Computed values

Formula & Space group & Case & expt. & Method & Result \\
\hline
Rb$_{2}$Mn$_{3}$GeAs$_{4}$ & C222 & - & - & PBE & lattice constant a 5.763 Å; lattice constant b 14.93 Å; lattice constant c 5.766 Å \\
SmNd & P6$_{3}$/mmc & - & - & MACE-MPA-0 (machine-learned potential) & elastic constant C44 16.34 GPa; Poisson's ratio (Hill average) 0.258; longitudinal speed of sound in a polycrystal 2.869 km/s; transverse speed of sound in a polycrystal 1.639 km/s; elastic Debye temperature 166.1 K \\
Bi$_{4}$Te$_{2}$Se & R$\bar{3}$m & under uniaxial strain of -0.8% in the [1$\bar{1}$00] direction & - & PET-OMAD-S+D3(BJ) (machine-learned potential) & lowest optical phonon at the zone centre (negative if imaginary) 35.52 cm⁻¹ \\
Y$_{2}$Ge$_{2}$Te$_{5}$ & P$\bar{3}$m1 & - & - & rVV10 & hole mass (harmonic mean over directions) 1.234 m_e; shear modulus (Hill average) 19.29 GPa; Young's modulus (Hill average) 48.59 GPa; elastic constant C11 69.02 GPa; elastic constant C12 17.87 GPa \\
hexagonal diamond Si & - & - & Si (Fd-3m): volume = 20.02 Å³/atom (298 K, diffraction) & GFN1-xTB (tight binding) & volume 22.0 Å³ per atom \\
K$_{6}$MnSe$_{4}$ & P6$_{3}$mc & ferromagnetic & - & r2SCAN0 & net magnetic moment 0.45 μB per atom \\
wurtzite InN & - & - & volume = 15.39 Å³/atom (diffraction) & CHGNet 0.3.0 (machine-learned potential) & volume 16.1 Å³ per atom \\
cristobalite-like BPO$_{4}$ & - & -1.5% [110] uniaxial strain, lateral dimensions fixed & unstrained BPO4 (high-cristobalite type, I-4): refractive index = 1.597 (at 589 nm, mean index); unstrained BPO4 (tetragonal I-4): electronic permittivity = 2.7 (single crystal, in the basal plane, 300 K, FTIR reflectivity) & PBE & lowest optical phonon at the zone centre (negative if imaginary) 219.7 cm⁻¹; mean electronic relative permittivity 2.609; long-wavelength refractive index (mean over directions) 1.615 \\
Zn5S2Se2Te & I-4m2 & - & - & mBJ & calculated band gap 2.34 eV \\
ordered Ta$_{5}$Ge$_{2.5}$Si$_{0.5}$ & Fmm2 & - & - & MACE-MPA-0 (machine-learned potential) & lowest optical phonon at the zone centre (negative if imaginary) 80.66 cm⁻¹ \\
ordered CdS$_{0.25}$Se$_{0.5}$Te$_{0.25}$ & Pm & -1% (001) biaxial strain & - & Stillinger-Weber (force field) & energy relative to the unstrained cell 1.816 meV/atom; mean in-plane stress, positive in tension -1.039 GPa \\
Mg$_{2}$Ti$_{3}$FeC & Fd$\bar{3}$m & - & - & PBE & volume 14.8 Å³ per atom \\
CdSn$_{3}$S$_{4}$ & R$\bar{3}$m & under uniaxial strain of -3% in the [0001] direction & - & PBE & lattice constant a 4.129 Å; lattice constant c 38.57 Å; density 5.221 g/cm³; mean distance to the nearest neighbour 2.860 Å; shortest distance from Cd to its first shell of neighbours 2.792 Å; longest distance from Cd to its first shell of neighbours 2.792 Å \\
ordered SnSi$_{1.5}$Ge$_{0.5}$C$_{2}$ & Cm & - & - & r2SCAN & volume 14.5 Å³ per atom \\
Bi2RuFeO6 & C2/m & at 3 GPa & - & AM05 & net magnetic moment 0.45 μB per atom \\
CoAl$_{7}$ & P2/m & +3% (001) biaxial strain & - & EAM (force field) & volume 16.5 Å³ per atom \\
Ba$_{2}$CaB$_{2}$O$_{6}$ & C2/m & -1% (001) biaxial strain & unstrained Ba2CaB2O6 (C2/m): volume = 13.76 Å³/atom (diffraction) & PET-OMAD-S (machine-learned potential) & volume 13.5 Å³ per atom \\
Hf$_{2}$NbCr$_{2}$N$_{5}$ & R3m & -3% (0001) biaxial strain & - & LDA & lattice constant a 2.974 Å; lattice constant c 37.08 Å; density 10.94 g/cm³; mean distance to the nearest neighbour 2.092 Å; shortest distance from Hf to its first shell of neighbours 2.170 Å; longest distance from Hf to its first shell of neighbours 2.197 Å \\
Ba$_{4}$Ti$_{3}$O$_{10}$ & Cmce & under uniaxial strain of -1.5% in the [010] direction & - & rigid-ion Morse (force field) & volume 13.7 Å³ per atom \\
Fe$_{2}$YSi$_{2}$ & I4/mmm & at the lattice parameters of Fe$_{2}$ZrSi$_{2}$ & - & PBEsol & resistivity times mean free path, ρλ (along c) 7.209 10⁻¹⁶ Ω m² \\
TmNiBi & F-43m & - & - & PBEsol & net magnetic moment 0.56 μB per atom \\
Ga5P3As2 & R3m & on the lattice of Al5P3As2 & - & GFN1-xTB (tight binding) & lowest optical phonon at the zone centre (negative if imaginary) 39.15 cm⁻¹ \\
Cd$_{3}$MnO$_{4}$ & Pm$\bar{3}$m & under uniaxial strain of -3% in the [001] direction & - & PBEsol & net magnetic moment 0.00 μB per atom \\
Pd2GeSi & Pmn21 & +0.75% uniaxial strain along [001] & - & PBEsol & longest distance from Si to its first shell of neighbours 2.850 Å; mean transverse strain -0.311 % \\